Formula; Space group; System; Functional; Remark; Result; expt.
Hf₃Cu₂Si₄; C2/m, monoclinic; -; r2SCAN; -; average nearest-neighbor distance at the 4-coordinate Cu site 2.324 angstrom; -
Cs2Rb2AgAuP2; C2; +2.4% shear strain between [010] and [100]; PBEsol; -; "hole effective mass (harmonic mean over directions) 1.801 m0; strain energy E_s 0.185 meV per atom; shear stress 0.077 GPa"; -
ZnSr₂H₆; I4/mmm, tetragonal; -; PET-MAD-S 1.6 (machine-learned potential); without LO-TO splitting; maximum zone-center phonon frequency (no LO-TO splitting) 1435 1/cm; -
C₁₈H₁₄O₂Se₂; P1̄, triclinic; -; rVV10; doubtful; hole effective mass (harmonic mean over directions) 1.448 m0; -
AgRu₂Nb; P4/mmm, tetragonal; -; PET-OMat-S (machine-learned potential); -; min. optical phonon freq. at Γ (imag. as negative) 80.08 1/cm; -
GaY₂MgO; P4/mmm, tetragonal; -; r2SCAN; -; formation energy -1.46 eV per atom; -
Cd₃Sn₂Se₄Te; Imm2, orthorhombic; -; HSE06; -; calculated VBM–CBM gap 0.79 eV; -
Ir₂Cd₂RbKCl₁₂; C2, monoclinic; +2% uniaxial strain along [100]; r2SCAN; -; longest Rb–X distance (X = first-shell neighbor) 3.291 angstrom; -
Heusler AlCo₂Nb; -; spins parallel; LDA; -; "near-Fermi-level density of states (DOS, window half-width ≈ 0.4 eV) 0.721 states/eV per atom; spin polarization near E_F -0.12 %; largest local spin magnetic moment μ_spin 0.893 μ_B"; AlCo2Nb (Fm-3m): ordered moment 0.67 μB (for Co)
Fe₂As₂TeSe; P1̄, triclinic; -; r2SCAN; doubtful; effective mass of electrons 1.97 m0; -
SnCo₅As₂; Immm, orthorhombic; -; PBEsol; -; min. optical phonon freq. at Γ (imag. as negative) 31.27 1/cm; -
NiSc₅Mg₄; P4/mmm, tetragonal; -; MACE-MPA-0 (machine-learned potential); without LO-TO splitting; maximum zone-center phonon frequency (no LO-TO splitting) 225 1/cm; -
Rb2SBr4; I4/mmm; -; PBEsol+D3; -; effective mass of electrons 0.61 m0; -
AlBa₂SbO₆; Fm3̄m, cubic; -; MACE-MPA-0 (machine-learned potential); -; min. optical phonon freq. at Γ (imag. as negative) 134.0 1/cm; -
Zr2Fe8SiGe3; Amm2; spins ferromagnetic; HSE06; -; total magnetic moment per atom 1.60 Bohr magnetons per atom; -
Ru2SiGe; P21; on the lattice of Fe2SiGe; HSEsol; -; calculated lowest direct bandgap 0.751 eV; unstrained RuSi0.5Ge0.5 (alloy, P213): band gap 0.2 eV (electrical transport)